DFT results

CoPd3 in P63/mmc, no. 194, on the lattice of CoNi3; DFT-PBEsol; average DOS within approximately ±0.2 eV of the Fermi level: 1.101 states/eV per atom; spin polarisation near the Fermi level: -47.66 %; highest spin moment of any atom: 1.712 μB [experiment: unstrained CoPd3 (alloy, Fm-3m): ordered moment = 2 μB (for Co, neutron diffuse scattering)]
O5Sc2Zr in Cmc21, no. 36; rigid-ion Morse (force field) (remark: without LO-TO splitting); highest Γ-point phonon frequency: 894 1/cm
AsNi2SbZn2 in P4mm, no. 99, -1.5% uniaxial strain along [001]; DFT-PBE; average DOS within approximately ±0.2 eV of the Fermi level: 0.398 states/eV per atom
Hf2ZrTiSe8 in P-3m1; DFT (LDA); average DOS within approximately ±0.4 eV of the Fermi level: 0.230 states/eV per atom
AgF7FeZn2 in Imma, no. 74; DFT (r2SCAN); highest spin moment of any atom: 3.720 μB
Mo2Nb2S5Se3, freestanding sheet, +1% biaxial strain in its plane; DFT-PBE; average nearest-neighbour interatomic distance: 2.469 Å; thickness d from the bottommost to the topmost atom: 3.447 Å; shortest Mo–X distance (X in the first shell): 2.419 Å; maximum first-shell bond length around molybdenum: 2.575 Å
SiO2 (silica) in P6222, no. 180, +2.4% biaxial strain in the (10-10) plane; DFT (r2SCAN); electron effective mass: 0.52 mₑ [experiment: SiO2 (amorphous): electron mass = 0.5 m_e (film, tunnelling effective mass, thermally grown thin oxide, Fowler-Nordheim tunnelling)]
CdMnSe2 in Pm, no. 6, +2% biaxial strain in the (100) plane; DFT (r2SCAN); harmonic average of the effective mass of holes over crystal directions: 0.417 mₑ; highest spin moment of any atom: 4.402 μB; elastic strain energy: 5.616 meV/atom; mean in-plane stress (negative in compression): 1.627 GPa
B2 RhAl in Pm-3m; DFT-PBEsol; ρ_calc: 8.213 g/cc; average nearest-neighbour interatomic distance: 2.574 Å; lattice parameter a: 2.972 Å; mean distance d_avg of the 8 nearest atoms from the Rh site: 2.574 Å [experiment: density = 8.1 g/cm³ (X-ray), a = 2.98 Å (CsCl type)]
BiTaTe4 in P2/m, no. 10; DFT (LDA); E_f: -0.1 eV/atom
BaSrTi2O6 in P4/mmm; DFT-PBEsol (remark: doubtful); lowest optical phonon frequency at Γ (imaginary shown as negative): -122.8 1/cm
Hg2MgS4Zn in P3m1, no. 156, P3m1 order with 10% unlike pairs; PET-MAD-S 1.6+D3(BJ) (machine-learned potential); average volume per atom: 23 A^3/atom
GeSi2 in I-4m2, no. 119; GFN1-xTB (tight binding); average volume per atom: 23 A^3/atom
GaP2Sb in P-4m2, no. 115, on the lattice of GaAlP2; DFT-PBEsol; average nearest-neighbour interatomic distance: 2.303 Å; mean distance d_avg of the 4 nearest atoms from the Sb site: 2.503 Å
ordered Ta0.75Nb0.25C in Pm-3m, no. 221; MACE-MPA-0 (machine-learned potential); polycrystalline P-wave velocity: 7.187 km s⁻¹; S-wave velocity of the polycrystalline material: 4.059 km s⁻¹; Debye temperature from elastic constants: 600.1 K
Ti3VSi4 in Pmmm; PET-OMat-S (machine-learned potential); average volume per atom: 14 A^3/atom